Simulation summary

formula  symmetry  system  method  remark  magnetic moment per atom [μ_B/atom]  observed
Cr<sub>2</sub>PdTe<sub>6</sub>  P-31m, no. 162  at a pressure of 4 GPa  PBEsol+SOC  -  0.55  -
quaternary Heusler CrFeCoGe  -  -  TM  -  0.75  saturation moment per atom 0.75 μB (polycrystal, 5 K, M(H) in a PPMS)
Y2Mo2O7  Fd-3m  -1% biaxial strain in the (001) plane  HSE  -  0.36  -
O'3-NaNiO2  C2/m  +1.5% biaxial strain in the (001) plane  r²SCAN+rVV10  -  0.25  -
RhCoNi<sub>2</sub>Pt<sub>2</sub>  P1, no. 1  using the RhCoNi<sub>2</sub>Ag<sub>2</sub> cell parameters  HISS  -  0.99  -
Cr<sub>2</sub>Te<sub>2</sub>BrI  Pmm2, no. 25  ferromagnetic (110) planes stacked antiferromagnetically  r²SCAN+rVV10  -  0.00  -
TaFeTe<sub>2</sub>  P3m1, no. 156  uud spin arrangement  HSE06+D3(BJ)  -  0.15  -
LaCrC<sub>2</sub>  Amm2, no. 38  120° spin-spiral state  AM05  -  0.00  -
Co<sub>4</sub>Pd<sub>3</sub>Ni<sub>3</sub>  P3m1, no. 156  uniaxially strained by +1% along [11-20]  GGA-PBEsol  -  0.99  -
V3Mn2ReCo3Pt3  P-1  -0.75% biaxial strain in the (100) plane  r²SCAN  doubtful  0.60  -
FePdS<sub>2</sub>  P-6m2, no. 187  using the VPdS<sub>2</sub> cell parameters  OFR2  -  0.52  -
NiSeO<sub>3</sub>  Pnma, no. 62  (001) plane strained biaxially by -4.5%, remaining dimensions unchanged  HSE  not the ground state  0.40  -
MnGeS<sub>4</sub>  C2/m, no. 12  -  MS0  -  0.49  -
LiSc<sub>2</sub>RuO<sub>6</sub>  C2/m, no. 12  -  HSE  -  0.30  -
AgCu4CoSn2  Pmm2  -  r²SCAN  -  0.21  -
ZrCoNi<sub>6</sub>  P4/mmm, no. 123  -  r²SCAN  -  0.50  -